Calculations on MoPt2Si3 [Pmc2_1] with r2SCAN yield a V/N of 15 Å³ per atom. In experiments on it, the volume is 14.57 Å³/atom (293 K, diffraction).

Calculations on Ni7(PO4)6 [P-1] with r2SCAN+U+rVV10 yield a V/N of 10 Å³ per atom.

Calculations on ScCo3Al2 [P-3m1] with r2SCAN yield a V/N of 13 Å³ per atom.

Calculations on CuSbS [Pnma] with r2SCAN+rVV10 yield a V/N of 22 Å³ per atom.

Calculations on FeNiPt6 [P4/mmm] with r2SCAN yield a V/N of 14 Å³ per atom.

Calculations on NbMoO4 [Cmmm] with HSE06 yield a V/N of 12 Å³ per atom.

Calculations on Cs2Na(CO3)F [C2] with r2SCAN yield a V/N of 19 Å³ per atom.

With r2SCAN, we obtain for Mn2NbS6 [C2/m] a V/N of 20 Å³ per atom.